Calculated properties

We ran DFT (LDA) on BaNb$_2$O$_6$Sr (Fm$\bar{3}$m) (biaxial ε$_∥$ = +1%, (001) plane) and found that its mean atomic volume is 13.1 Å³/atom.

We ran PET-OMAD-S+D3(BJ) (machine-learned potential) on laitakarite (Bi$_4$Se$_3$) (biaxial ε$_∥$ = -0.8%, (0001) plane) and found that its mean atomic volume is 27.9 Å³/atom. Experiment gives unstrained Bi4Se3 (R-3m) a volume of 30.08 Å³/atom (diffraction).

When As$_3$Cu$_4$Mn$_4$P (Amm2) (biaxial ε$_∥$ = -2%, (001) plane) is calculated with DFT-PBEsol (remark: not the ground state), the mean atomic volume is 12.7 Å³/atom.

When ordered In$_{0.5}$Al$_{0.5}$Sb (P$\bar{4}$m2) is calculated with DFT-PBEsol, the mean atomic volume is 31.8 Å³/atom.

When GeSiO4 (P21) is calculated with LDA+U, the mean atomic volume is 12.5 Å³/atom.

We ran EAM (force field) on MoTaW$_2$ (P2/m) (-2% [010] uniaxial strain) and found that its mean atomic volume is 16.2 Å³/atom.

When AsBInSb (R3m) is calculated with DFT-PBEsol, the mean atomic volume is 20.7 Å³/atom.

We ran DFT-r2SCAN on GeHf$_2$O$_8$Zr (Cm) and found that its mean atomic volume is 13.6 Å³/atom.

We ran DFT-PBEsol on CoPt (Pm-3m) (at 4 GPa) and found that its mean atomic volume is 12.9 Å³/atom. Experiment gives CoPt (P4/mmm) at ambient pressure a volume of 13.34 Å³/atom (diffraction).

We ran DFT-r2SCAN on CdGe$_2$O$_7$Sn (C2) (-1% [100] uniaxial strain) and found that its mean atomic volume is 12.9 Å³/atom.

When ordered Ge$_{0.625}$Si$_{0.375}$ (P3m1) is calculated with DFT (LDA), the mean atomic volume is 20.9 Å³/atom.

When GeSbScTe$_4$ (F222) (chemically ordered, I$\bar{4}$m2) is calculated with DFT-PBEsol, the mean atomic volume is 29.4 Å³/atom.